First-principles data

At the r2SCAN+rVV10, for the best-conducting or the mean polarisation level, tetragonal Sc3Zr2N5 [I4/mmm, no. 139] shows a lowest plasmon energy for the electric field along the most conductive direction or averaged over directions of 2.20 eV. According to DFT (r2SCAN), the (10-1) monoclinic YSbO4 surface [P2/c, no. 13] has a γ_surf of 1.24 J/m2. At the DFT-PBEsol level, cubic Hf7TiO16 [F-43m, no. 216] shows a magnetic moment per atom of 0.00 Bohr magnetons per atom. At the r2SCAN, quasi-harmonic to first order level, TlBaO3 [Imma] shows a r²SCAN orientation-averaged coefficient of linear thermal expansion at room temperature of 15.4 ×10⁻⁶ K⁻¹, an average linear thermal expansion coefficient from 300 to 1000 K calculated with r2SCAN of 17.3 ×10⁻⁶ K⁻¹, a thermodynamic Gruneisen parameter γ_th at room temperature from the r2SCAN meta-GGA of 1.98 and a r2SCAN thermal pressure coefficient at room temperature of 4.66 MPa/K. At the HSE06+D3 level, WTe2 [R3m] shows a computed lowest direct bandgap of 1.75 eV, a computed band gap including spin-orbit coupling of 0.83 eV, a crystal density of 10.46 g/cm³ and an energy relative to the most stable decomposition products of 15 meV per atom. Experimentally, WTe2 (Pmn21) has a band gap of 0.07 eV (nanostructure, 1 layer, micro-focus laser ARPES at 30-40 K). Experimentally, WTe2 (orthorhombic, Pmn21) has a density of 9.43 g/cm³ (298 K). According to r2SCAN, for the best-conducting or the mean polarisation, Y4Sn2Se5 [Immm] (wavelength: 555, thickness: 200) (remark: above a zero of ε1 at 0.98 eV that is too damped to count) has a lowest plasmon energy for the electric field along the most conductive direction or averaged over directions of 16.22 eV. According to r2SCAN+D4, rhombohedral Bi2Po5 [R-3m, no. 166] has a plasma frequency maximized over polarization directions of 7.30 eV, a resistivity–MFP product of 11.8 10⁻¹⁶ Ω m², a minimum ρλ over the transport axes of 10.8 10⁻¹⁶ Ω m² and a resistivity times electron mean free path along the axis where the product is largest of 14.6 10⁻¹⁶ Ω m². At the Boltzmann equation in r2SCAN+U level, hexagonal CuRhO2 [P63/mmc, no. 194] shows a coherence fraction κ_C/κ_L at room temperature (r2SCAN+U, BTE) of 1.61 %, a ratio of κ_ph along the most conductive direction to that along the least conductive (300 K, Boltzmann equation, r²SCAN+U) of 1.21, a lattice thermal conductivity along the least conductive direction at room temperature (BTE, r2SCAN+U) of 62.26 W m⁻¹ K⁻¹, a r2SCAN+U BTE mode-averaged phonon linewidth normalized by frequency at room temperature of 0.66 % and a κ_l,avg at room temperature from r²SCAN+U of 71.1 W m⁻¹ K⁻¹. At the hybrid DFT (HSE06) level, monoclinic Cs2WOF6 [Cc, no. 9] shows a magnetic moment per atom of 0.00 Bohr magnetons per atom. According to isotropic Eliashberg theory in r2SCAN, hexagonal Zr3GeN2 [P63/mmc, no. 194] has an isotropic Eliashberg T_c of 2.9 K. According to r2SCAN+rVV10, rock salt NdO (remark: 4f moments left out) has a magnetic moment per atom of 0.00 Bohr magnetons per atom. At the r2SCAN+rVV10 level, rhombohedral MnGe3Te4 [R3m, no. 160] shows a max. atomic moment of 4.44 Bohr magnetons, a μ_0M of 0.00 T and an energy by which FM order is favored over the best competing order of -49.6 meV per magnetic atom. At the DFT (r2SCAN) level, monoclinic BaNd2MnSeS4 [C2/m, no. 12] (remark: 4f levels left out) shows a computed VBM–CBM gap of 1.38 eV. According to hybrid DFT (HSE06), hexagonal CoBO3 [P6322, no. 182] has a computed VBM–CBM gap of 3.19 eV. According to r2SCAN+U, tetragonal VWO4 [P-421m, no. 113] has a crystal density of 7.56 g/cm³ and an energy relative to the most stable decomposition products of 8 meV per atom. According to DFT (r2SCAN), tetragonal InGaSb2 [I-42d, no. 122] has a crystal density of 5.57 g/cm³, an energy relative to the most stable decomposition products of 7 meV per atom and a cohesive energy (E_coh) of 2.81 eV/atom. According to optB86b-vdW, TaNbS4 [R3m] has a volume of 19.3 Å³/atom. According to hybrid DFT (HSE06), cubic Mg6SnS8 [Fm-3m, no. 225] has a volume of 18.9 Å³/atom. At the Meep, on r2SCAN with the gap of HSE06 level, monoclinic Sr2La3Nb3O14 [C2, no. 5] shows a wire-grid PER at 193 nm of 51.4 dB. According to HSE06 with independent particles, tetragonal ScNbO4 [I41, no. 80] (wavelength: 193) has an optical absorption coefficient at 193 nm (HSE06 bands) of 85.38 per μm, an ion-clamped IPA dielectric constant computed on HSE06 bands of 4.46 and a HSE06 Abbe number of 27.8. According to DFT (r2SCAN), antifluorite Li2O has a magnetic moment per atom of 0.00 Bohr magnetons per atom. At the DFT (r2SCAN) level, monoclinic Y2MoO6 shows a volume of 12.8 Å³/atom. When it is measured, the volume is 12.70 Å³/atom (diffraction). According to strained cells' levels (r2SCAN, without spin-orbit coupling), rhombohedral Cu4TiSe4 [R3m, no. 160] (temperature: 900, bands: hse06, carriers: electrons, doping: 19) has an electron deformation potential of 1.7 eV. According to derived from AMSET without the carriers' screening of phonons (r2SCAN's bands fitted to HSE06's, with spin-orbit coupling), and from the phonons' Boltzmann equation (r2SCAN+rVV10), monoclinic Tl4Si2Te5Se [P21, no. 4] (temperature: 300) has a dimensionless figure of merit at 600 K, optimised over electron concentration, with the phonon thermal conductivity scaled from 300 K of 1.53. At the DFT (r2SCAN) level, orthorhombic GaAlP2 [Pmc21, no. 26] shows a bulk elastic modulus of 89 GPa. According to rev-vdW-DF2, hexagonal InHfS2 [P63/mmc, no. 194] has a crystal density of 6.81 g/cm³, an energy relative to the most stable decomposition products of 67 meV per atom and a Fermi-level density of states of 0.57 per eV per atom. According to DD-r2SCANH with spin-orbit coupling, tetragonal La2O2Te [I4/mmm, no. 139] has a smallest vertical gap relative to the band gap E_g, both from DD-r2SCANH of 0.16 eV. According to hybrid DFT (HSE06), Ge5P12Se5 [Pm] has a computed lowest direct bandgap of 0.78 eV. According to DFT (r2SCAN), cubic RhAsTe [P213, no. 198] has a bulk elastic modulus of 129 GPa. At the DFT (r2SCAN) level, monoclinic Zn3TeS2 [Cc, no. 9] shows a volume of 22.3 Å³/atom. According to DFT (r2SCAN), rhombohedral Fe7Si3 [R-3m, no. 166] has a max. atomic moment of 2.75 Bohr magnetons, a μ_0M of 0.00 T, an unsigned degree of spin polarisation at E_F of 0.00 % and an energy by which FM order is favored over the best competing order of -10 meV per magnetic atom. Experiment gives Fe0.7Si0.3 (alloy, amorphous) a saturation magnetisation of 1.22 T. According to DFT (r2SCAN), orthorhombic ScTiCuAl4Si [Pmm2, no. 25] has a formation enthalpy of -0.42 eV/atom.